## Al1 B2 N3 (space group Fmm2), 3 GPa
PBE0@PBE results
calculated smallest direct gap: 5.481 eV

## N4 Nb3 Ta1 (space group Imm2), under biaxial strain of -1.2% in the (001) plane
DFT-PBEsol results
volume: 10 Å³/atom

## Y6ScGaN8 (space group C2/m)
DFT (LDA) results
volume: 13 Å³/atom

## MgZn2S3 (space group Cm), Cm order
DFT-r2SCAN results
energy of formation: -1.2 eV/atom

## cadmoselite (cadmium selenide)
DFT-PBE results
mean electron mass: 0.06 m_e
measured: electron mass = 0.13 m_e (mean value)

## As1 In2 P1 (space group F-43m)
DFT-PBEsol results
energy of formation: -0.2 eV/atom

## Ca1 In2 (space group P63/mmc), under biaxial strain of -1.2% in the (0001) plane
DFT (LDA) results
volume: 25 Å³/atom

## Ba2FeNbO6 (space group P4/mmm), +1.5% biaxial strain in the (001) plane
DFT-PBEsol results
remark: not the ground state
net moment: 0.4 μB/atom

## cobalt aluminide (space group Pm-3m), same cell size and shape as RuAl
DFT-r2SCAN results
elastic Debye temperature: 444.6 K
measured: unstrained CoAl (Pm-3m): Debye temperature = 630 K (calorimetric, adiabatic low-temperature calorimetry)

## Ge1 O6 Si2 (space group C222), ε_biax = +1.6% in the (001) plane, all other strains zero
HSE06@PBE results
calculated band gap: 6.4 eV

## Nb1 O6 Pb2 Zr1 (space group P4/mmm), +3% uniaxial deformation along [001], cell otherwise fixed
PET-OMAD-S (machine-learned potential) results
energy relative to the unstrained cell: 11.17 meV/atom
uniaxial stress, positive in tension: 8.205 GPa

## rock salt magnesium sulfide, 10 GPa
PBEsol+D3(BJ)-ATM results
volume: 15 Å³/atom
measured: MgS (Fm-3m) at ambient pressure: volume = 17.61 Å³/atom (diffraction)

## sodium chromium disulfide (space group R-3m), same cell size and shape as NaCrSe2
DFT-PBE results
mean distance to the nearest neighbour: 2.655 Å
mean distance from the S site to its 3 nearest neighbours: 2.517 Å

## aluminum antimonide (space group P4/nmm)
PET-OMAD-S (machine-learned potential) results
remark: doubtful: it includes the strain energy of another functional's geometry
energy of formation: 0.2 eV/atom
measured: AlSb (cubic, F-43m): formation enthalpy = -50.2 kJ/mol (298 K)

## O4 Ti1 V1 (space group P21/c)
DFT-PBE results
volume: 10 Å³/atom

## Ru2 Ti1 W1 (space group P4/mmm)
MS2 results
volume: 14 Å³/atom

## GeSi4C7 (space group P-6), +1.5% shear strain between [11-20] and [1-100]
PBE+D3(BJ) results
remark: doubtful: the gap is so narrow that the bands may be inverted
mean electron mass: 0.07 m_e

## Ca1 O6 Sn1 Zr2 (space group P4/mmm), 4 GPa
PBE0@PBE results
calculated smallest direct gap: 4.789 eV

## Ca1 O6 Pb1 Sn2 (space group Pmm2)
DFT-PBE results
energy of formation: -1.7 eV/atom

## GeSi2C2 (space group R3m), +1.6% biaxial strain in the (0001) plane
DFT (LDA) results
density of states within about 0.2 eV of the Fermi level: 0.118 states/eV per atom

## F6 O4 Pb1 Zr3 (space group Fm-3m)
DFT-PBEsol results
volume: 12 Å³/atom

## Cr1 O2 Pt1 (space group C2/m), uniaxially strained by +1.2% along [001]
MACE-MPA-0 (machine-learned potential) results
remark: doubtful
energy relative to the unstrained cell: 1.576 meV/atom
uniaxial stress, positive in tension: 3.798 GPa

## Al1 As4 Ga1 In2 (space group Pmm2)
DFT-PBE results
elastic Debye temperature: 277.8 K

## Mo1 Re1 Te8 W2 (space group Pm)
optB88-vdW results
density of states within about 0.4 eV of the Fermi level: 0.396 states/eV per atom